Within rVV10, tetragonal ordered Cd<sub>1.5</sub>Mg<sub>0.5</sub>SnO<sub>3</sub> (P4mm) (under 1.5 GPa) is found to have a cell volume per atom of 16.0 Å^3/atom. Within SevenNet-l3i5 (machine-learned potential), tetragonal Al<sub>3</sub>As<sub>2</sub>Sb (I-4m2) is found to have a cell volume per atom of 26.0 Å^3/atom. BiO2 (P42/mnm) (started as rutile) was studied in r²SCAN+rVV10, where its cell volume per atom equals 15.3 Å^3/atom. When BiO2 (P21/m) is measured, the volume is 23.80 Å³/atom (298 K, diffraction). hexagonal ordered Cr<sub>2</sub>Ga<sub>0.5</sub>Al<sub>0.5</sub>C (P-6m2) was studied in PET-MAD-S 1.6 (machine-learned potential), where its cell volume per atom equals 10.9 Å^3/atom.